Calculated properties

Cl4MnSr (P2/m) | PBEsol+DMFT | maximum PM-phase persistent d-shell moment: 4.883 Bohr magnetons | largest instantaneous d-shell magnetic moment: 4.895 Bohr magnetons
Sr2ZrNbO6 (Fm-3m) | HSE06 | computed band-gap energy: 0.00 eV
Ba2O8Si3 (C2/m) | HSE06+BSE | refractive index at 589 nm including excitonic effects: 1.890; vs experiment: Ba2O8Si3 (P21/c): refractive index 1.622 (powder, at 656 nm, middle principal value, immersion)
CdPbHg6Se8 (Pm) | revTPSS (remark: doubtful: the gap is so narrow that the bands may be crossed or inverted) | computed band-gap energy: 0.10 eV
PbMn2F6 (P-31m), spins ferromagnetic | LDA | maximum local spin moment: 4.249 Bohr magnetons
BSSb (R-3m) | rVV10 | D(E) averaged from about 0.2 eV below to about 0.2 eV above E_F: 0.165 states/eV per atom
ScRuZn5 (P4/mmm), -2.4% biaxial strain in the (001) plane | r²SCAN | D(E) averaged from about 0.2 eV below to about 0.2 eV above E_F: 0.581 states/eV per atom | total energy per atom referenced to zero strain: 5.210 meV atom⁻¹ | avg. in-plane stress (+ = tension): -1.805 GPa
C10H10Cl2CdN6O2 (P-1), at 2 GPa | rVV10 | volume: 9.9 A^3/atom
F5GaGe (C2/c) | PBEsol (remark: doubtful) | orientationally averaged effective hole mass (harmonic average): 7.705 m_e
As4Mg2SiSn (I-4), -1% biaxial strain in the (100) plane | GLLB-SC | orientationally averaged effective hole mass (harmonic average): 0.302 m_e
HfS3Se5Sn3 (P3m1), +1% biaxial strain in the (0001) plane | r²SCAN+rVV10 | volume: 25.2 A^3/atom
GaNiZr4 (P4/mcc) | WC | computed band-gap energy: 0.00 eV
AlGaSSe2 (Cm), Cm order with 71% unlike pairs | r²SCAN | total-energy difference E − E(ordered Cc): 0.095 meV atom⁻¹
F8Ga2Pd (C2/m), at 4 GPa | r²SCAN+rVV10 | cell parameter a: 11.03 Å | lattice parameter b: 5.070 Å | c: 4.624 Å | mass per unit volume: 5.557 g/cm^3 | mean nearest-neighbour distance: 1.869 Å | minimum distance from Ga to its nearest neighbors: 1.771 Å
Nb2V3Pt (Cmmm) | r²SCAN | mass per unit volume: 9.809 g/cm^3 | mean nearest-neighbour distance: 2.667 Å | cell parameter a: 4.383 Å | lattice parameter b: 12.96 Å | c: 3.180 Å | average distance from the V site to its first coordination shell: 2.833 Å
L12 Pd3Ti, +2.4% biaxial strain in the (111) plane | SevenNet-l3i5 (machine-learned potential) | lowest q = 0 optical phonon frequency ν_opt (minus sign if imaginary): -53.30 cm^-1